{"formula": "hexagonal YPd2Si (10-10) surface", "sg": "P63/mmc", "case": "11.0 Å thick", "xc": "GGA-PBEsol", "theoretical band gap Eg [eV]": 0.00}
{"formula": "CaAu4Cd2", "sg": "I4/mmm", "xc": "HSE12", "theoretical band gap Eg [eV]": 0.00}
{"formula": "monoclinic ZrPtSe3Te", "sg": "Cm", "xc": "BEEF-vdW", "theoretical band gap Eg [eV]": 0.00}
{"formula": "orthorhombic Li3SbS4", "sg": "Pmn21", "xc": "HSE", "theoretical band gap Eg [eV]": 3.27}
{"formula": "tetragonal Ga4PAs2Bi", "sg": "P-4m2", "xc": "GGA-PBEsol", "theoretical band gap Eg [eV]": 0.00}
{"formula": "YRu4As6P6", "sg": "R-3", "xc": "GGA-PBEsol", "theoretical band gap Eg [eV]": 0.00}
{"formula": "WMo3P6As2", "sg": "Cm", "xc": "HSE12s", "theoretical band gap Eg [eV]": 0.00}
{"formula": "Fe5Co4Ni", "sg": "P4/m", "xc": "TPSS", "theoretical band gap Eg [eV]": 0.00}
{"formula": "hexagonal YPdZn (10-10) surface", "sg": "P-62m", "case": "12.5 Å thick", "xc": "r2SCAN+D3(BJ)", "theoretical band gap Eg [eV]": 0.00}
{"formula": "monoclinic W6Mo (100) surface", "sg": "C2/m", "case": "9.0 Å thick", "xc": "DFT-LDA", "theoretical band gap Eg [eV]": 0.00}
{"formula": "monoclinic ScTaO4", "sg": "P2/m", "case": "2D sheet, 2 ML", "xc": "HSE06+D3(BJ)", "theoretical band gap Eg [eV]": 5.12}
{"formula": "tetragonal Ti3Ru2Pt", "sg": "P4/mmm", "xc": "r2SCAN+SOC", "theoretical band gap Eg [eV]": 0.00}
{"formula": "ζ-V4C3 (10-11) surface", "case": "5.0 Å thick", "xc": "HSE", "theoretical band gap Eg [eV]": 0.00}
{"formula": "Pd5Ag", "case": "(010) slab, ~12 Å thick, outermost Pd replaced by Au", "xc": "r²SCAN", "theoretical band gap Eg [eV]": 0.00}
{"formula": "monoclinic Ag2CdSiSSe3 (010) surface", "sg": "Cm", "case": "8.2 Å thick", "xc": "HSE", "theoretical band gap Eg [eV]": 2.12}
{"formula": "ScCu2Si", "sg": "Cmcm", "xc": "HSE", "theoretical band gap Eg [eV]": 0.00}
{"formula": "tetragonal Ta2B", "sg": "I4/mcm", "xc": "HSE", "theoretical band gap Eg [eV]": 0.00, "experiment": "band gap = 0 eV (C16 (Al2Cu type), a metal, no gap)"}
{"formula": "cotunnite (PbCl2)", "xc": "mTASK", "theoretical band gap Eg [eV]": 4.84, "experiment": "band gap = 4.86 eV (probably a direct gap, at an unstated temperature, from optical spectra, on microcrystals embedded in NaCl)"}
{"formula": "rhombohedral ordered Ta1.5Nb1.5Mo", "sg": "R-3m", "xc": "DFT-LDA", "theoretical band gap Eg [eV]": 0.00}
{"formula": "LaCoGe2", "case": "(001) slab, thickness ≈ 8 Å", "xc": "r²SCAN", "theoretical band gap Eg [eV]": 0.00}
{"formula": "orthorhombic CdHg4S2Se3", "sg": "Imm2", "xc": "GGA-PBEsol", "theoretical band gap Eg [eV]": 0.00}
{"formula": "rhombohedral TiSn2S6", "sg": "R-3", "case": "2D sheet, 1-layer-thick film", "xc": "HSE06+D3", "theoretical band gap Eg [eV]": 1.44}
{"formula": "orthorhombic Zr2O", "sg": "Pnnm", "xc": "HSEsol", "theoretical band gap Eg [eV]": 0.00}
{"formula": "tetragonal Cs2NbSeCl5 (100) surface", "sg": "I4mm", "case": "14.6 Å thick", "xc": "HSE12", "theoretical band gap Eg [eV]": 3.12}
{"formula": "Pd3Se4", "sg": "C2/m", "xc": "HSE", "theoretical band gap Eg [eV]": 0.00}
{"formula": "AuSn4", "sg": "I41/a", "case": "(110) surface, 8.8 Å film", "xc": "r²SCAN", "theoretical band gap Eg [eV]": 0.00}
{"formula": "orthorhombic NbMoIr3Co3", "sg": "Amm2", "xc": "GGA-PBEsol", "theoretical band gap Eg [eV]": 0.00}
{"formula": "cubic CaTl3", "sg": "Pm-3m", "xc": "GGA-PBEsol", "theoretical band gap Eg [eV]": 0.00, "experiment": "band gap = 0 eV (a metal, no gap)"}
{"formula": "orthorhombic TaMo", "sg": "Pmmm", "xc": "HSE", "theoretical band gap Eg [eV]": 0.00}
{"formula": "monoclinic Ti2BiSb", "sg": "P21", "xc": "HSE", "theoretical band gap Eg [eV]": 0.00}
{"formula": "hexagonal ZrCrAlC (11-20) surface", "sg": "P-6m2", "case": "6.1 Å thick", "xc": "r²SCAN", "theoretical band gap Eg [eV]": 0.00}
{"formula": "monoclinic La2Cu2O5 (100) surface", "sg": "C2/m", "case": "12.2 Å thick", "xc": "r²SCAN", "theoretical band gap Eg [eV]": 0.00}